DFT results

PET-MAD-S 1.6 (machine-learned potential) run on α-copper indium diselenide, (1 1 0) surface, 6.1 Å film finished: surface energy σ = 0.41 J m-2
PBEsol run on Fe3CoNi4B4 (Amm2) finished: ΔHf = -0.32 eV/atom
PBE run on BaSrTi2Te6 (P-6m2) finished: density of states within about 0.4 eV of the Fermi energy = 0.504 states/eV per atom
r²SCAN run on MgZn2O3 (P3m1), La substitutional on Mg (La_Mg) (site 1 of 2), 1 in 6 finished: substitution energy E_sub = 0.57 eV
PBEsol run on ZrSi2 (Cmcm), (110) surface, 10.7 Å film finished: calculated bandgap energy = 0.00 eV; vs observed: bulk ZrSi2 (Cmcm): band gap = 0 eV (metallic, no gap)
PBE run on Pb4SnSe5 (I4/mmm), (1 0 0) surface, 6.6 Å film finished: vacuum work function = 3.96 eV
PBE run on 4H-germanium, (0001) surface, 20.0 Å film, hydrogen-capped finished: slab thickness between the outermost non-H nuclei = 17.37 angstrom, smallest separation between two non-hydrogen atoms = 2.479 angstrom
MACE-MPA-0 (machine-learned potential) run on Gd3Sc4InO12 (P3m1) finished: ΔHf = -3.28 eV/atom
rev-vdW-DF2 run on CrB (Cmcm), (001) surface, 5.8 Å film finished: density of states within about 0.2 eV of the Fermi energy = 0.783 states/eV per atom, spin polarization near the Fermi level = 25.36 %, largest atomic spin magnetic moment = 1.167 μB
PBE run on K2CdSiSe4 (I-4), (1 0 0) surface, 7.5 Å film finished: IP = 5.20 eV
rev-vdW-DF2 run on beryllium chloride (BeCl2) (C2/c), S substitutional on Cl (S_Cl), 1 in 20 (remark: doubtful: it relaxed to a cell whose proportions differ from the given one's by over 8%) finished: substitution energy E_sub = 2.66 eV
PBEsol run on ordered Sn0.75Ge0.25O2 (C2/m), vanadium substitutional on Sn (site 1 of 2), 1 in 12 finished: substitution energy E_sub = -1.75 eV
PBEsol run on zinc-blende Si0.5Ge0.5 finished: volume = 21.5 Å3/atom
LDA run on IrPt2Cu3 (P3m1) finished: density of states within about 0.4 eV of the Fermi energy = 0.826 states/eV per atom, largest atomic spin magnetic moment = 0.000 μB
PBE run on Al6InGeP6As2 (P1), middle pair (remark: doubtful) finished: total spin magnetic moment of the cell = 0.317 μB, largest atomic spin magnetic moment = 0.023 μB
LDA run on iron (Fe) (Fm-3m), (0 0 1) surface, 18.7 Å film (remark: doubtful) finished: surface energy σ = 4.16 J m-2; vs observed: Fe (Im-3m): mean surface energy = 2.1 J/m² (generally measured just below the melting point)
PBEsol run on ScInAl2N4 (P2/m), neutral Sc-on-Al antisite (Sc_Al) (site 1 of 2), 32-atom cell finished: average outward displacement of the defect's nearest neighbors = 0.079 angstrom, maximum host-atom displacement Δr_max = 0.085 angstrom
rev-vdW-DF2 run on alpha-GeSe (Pnma), sheet, 2 layers finished: IP = 4.72 eV; vs observed: GeSe (orthorhombic (GeS-type, Pnma)): ionisation energy = 5.47 eV (photoemission)
PBE run on Mg2TiSiO6 (R3) finished: lattice parameter a = 4.962 angstrom, c-axis length = 13.72 angstrom, theoretical density = 3.755 g/cc, mean nearest-neighbour distance = 1.871 angstrom, mean interatomic distance between silicon and its 6 nearest neighbouring atoms = 1.826 angstrom
WC run on trigonal Te (P3121), (0001) surface, 8.0 Å film finished: surface energy σ = 0.75 J m-2
PBEsol run on ZrNb2 (Fd-3m) finished: density of states within about 0.4 eV of the Fermi energy = 1.541 states/eV per atom
PET-MAD-S 1.6 (machine-learned potential) run on In10Sb3PAs6 (P1) finished: Hill-averaged shear modulus GH = 23.63 GPa, VRH Young's modulus = 61.58 GPa, maximum phonon frequency at Γ (simulation cell) = 291.3 1/cm, energy of mixing ΔE_mix (reference states: In5P2As3 and In5Sb2As3, both in space group C2) = 6.146 meV atom⁻¹, isotropic Poisson ratio (VRH) = 0.303, empirically predicted hardness HV = 3.568 GPa
PBE+D4 run on SrCaSbI (P4/mmm) finished: lowest q = 0 optical phonon frequency ν_opt (minus sign if imaginary) = 40.80 1/cm
MACE-MPA-0 (machine-learned potential) run on cerium phosphide (CeP) (Fm-3m), O substitutional on P (O_P), 1 in 16 finished: substitution energy E_sub = -2.30 eV